Simulation summary

monoclinic ZnMg3S3Te in Pm, monoclinic by DFT-r2SCAN => a 6.607 Å, b 4.122 Å, lattice constant c 7.086 Å, density 3.116 g/cc, ⟨d_NN⟩ 2.431 Å, lattice angle β of the conventional cell 90.49 deg
tetragonal La2Sb in I4/mmm, tetragonal, +3.6% biaxial strain parallel to (001), zero out-of-plane strain by DFT-r2SCAN => ⟨d_NN⟩ 3.385 Å, shortest center-to-vertex distance in the Sb coordination polyhedron 3.372 Å, longest Sb–neighbour distance in the first coordination sphere 3.490 Å
Ag2HgGeSOTe2 in P1, -0.5% biaxial strain in the (001) plane by DFT-PBEsol => E_strained − E_unstrained 0.166 meV/atom, mean in-plane stress (negative in compression) -0.200 GPa
monoclinic GaCuTe2 in Pm, monoclinic by rev-vdW-DF2 => volume 25.8 A^3/atom
NiAs-type MgTe in P63/mmc, -0.5% uniaxial strain along [1-100] by SCAN0 => theoretical direct gap E_g,dir 3.909 eV, E_strained − E_unstrained 0.156 meV/atom, σ (uniaxial, tension positive) -0.357 GPa [experiment: unstrained MgTe (F-43m): band gap 3.6 eV]
orthorhombic N3Cl in Cmc21, orthorhombic by HSE06+D3 (remark: doubtful) => reciprocal of the direction-averaged inverse hole effective mass 6.431 mₑ
Gd2B3C2 in Cmmm, +1.5% uniaxial strain along [001], other dimensions held by DFT-PBEsol => theoretical E_g 0.00 eV
cubic CoGe in F-43m, cubic by RPA@r2SCAN => energy relative to the C2/m phase 802.0 meV/atom
In3Al2P5 in R3m by DFT-PBEsol => elastic stiffness c13 41.70 GPa, elastic stiffness c33 140.7 GPa, elastic stiffness c44 32.06 GPa, median optical transition energy E_med 4.226 eV, ν_H 0.288, Vickers hardness (empirical model) 5.533 GPa
hexagonal Al2Cu3Ta in P63/mmc, hexagonal by DFT-HSE06 => volume 13.8 A^3/atom
monoclinic CrLi2I4 in C2/m, monoclinic by DFT-PBEsol => net magnetization 0.00 μB/atom
rutile TiO2 in P42/mnm, tetragonal by DFT-PBEsol => bulk modulus 227 GPa [experiment: bulk modulus 215 GPa (rutile)]
Cu5In2Sn in I4/mmm by PET-OMat-S (machine-learned potential) (remark: without LO-TO splitting) => top zone-centre optical mode 216 cm⁻¹
tetragonal Pb5Ge3O8 in I4mm, tetragonal by mBJ => reciprocal of the direction-averaged inverse hole effective mass 1.974 mₑ, median optical transition energy E_med 5.455 eV
monoclinic C3Cl3N3 in C2/c, monoclinic by r2SCAN+D3(BJ) => m_e* 2.16 mₑ
monoclinic Pb2Hg3S2Te3 in Cm, monoclinic by WC => m_e* 0.31 mₑ
CdGeP2 chalcopyrite, under biaxial strain of +1.5% in the (001) plane by DFT-PBEsol => volume 22.4 A^3/atom [experiment: unstrained CdGeP2 (I-42d): volume 22.15 Å³/atom (diffraction)]
cubic AgTi in Pm-3m, cubic by r2SCAN+SOC => D(E) averaged from about 0.2 eV below to about 0.2 eV above E_F 0.739 states/eV per atom, max. atomic spin moment m_s 0.911 μB, largest single-atom μ_orb (magnitude) 0.005 μB
orthorhombic Ni8CoFe3 in Cmmm, orthorhombic, under biaxial strain of +0.5% in the (001) plane by DFT-PBEsol => volume 10.6 A^3/atom
tetragonal Nb2Ge in I4/mmm, tetragonal by DFT-r2SCAN => Debye temperature from elastic constants 421.3 K
monoclinic Ir2Ti2SiGe in P21/m, monoclinic, pressurized to 8 GPa by DFT-PBEsol => volume 14.1 A^3/atom
tetragonal TiBa2O3F2 in P4/nmm, tetragonal by DFT-r2SCAN => reciprocal of the direction-averaged inverse hole effective mass 1.568 mₑ
monoclinic AlCuTe2 in Pm, monoclinic by DFT (LDA) => reciprocal of the direction-averaged inverse hole effective mass 0.295 mₑ
cubic Hg3BeS4 in P-43m, cubic by DFT-PBEsol => strong-absorption onset (α = 10 μm⁻¹) 2.064 eV, reflectance at 589 nm 30.83 %, optical constant n at 589 nm 3.418, extinction coefficient k at 589 nm 0.498, optical constant n at 193 nm 2.155, extinction coefficient k at 193 nm 1.541
NaBiW2Se8 in C2/m by DFT-HSE06 => volume 26.8 A^3/atom
monoclinic Al4Co4NbTaTi2 in Cm, monoclinic by vdW-DF2 => theoretical E_g 0.00 eV
tetragonal TiZrPb2O6 in P4/mmm, tetragonal by DFT-r2SCAN => strong-absorption onset (α = 10 μm⁻¹) 3.403 eV, reflectance at 589 nm 22.06 %, optical constant n at 589 nm 2.771, extinction coefficient k at 589 nm 0.000, optical constant n at 193 nm 2.630, extinction coefficient k at 193 nm 1.656 [experiment: PbZr0.5Ti0.5O3 (alloy, P4mm): refractive index 2.54 (film, ellipsometry at 633 nm)]
rhombohedral BaSiF6 in R-3, rhombohedral by DFT-r2SCAN => m_e* 0.60 mₑ
Hg2Zn2S3Te in R3m, -0.5% biaxial strain in the (11-20) plane by DFT-PBEsol => E_strained − E_unstrained 0.307 meV/atom, mean in-plane stress (negative in compression) -0.407 GPa
PuOI in P4/nmm by HISS => net magnetization 1.67 μB/atom
Ca2ZnTe3 in Immm by DFT-r2SCAN => volume 29.8 A^3/atom
BaLaO in P4/nmm by DFT-PBEsol (remark: doubtful: it relaxed to a cell whose proportions differ from the given one's by over 8%) => ΔH_f -1.88 eV per atom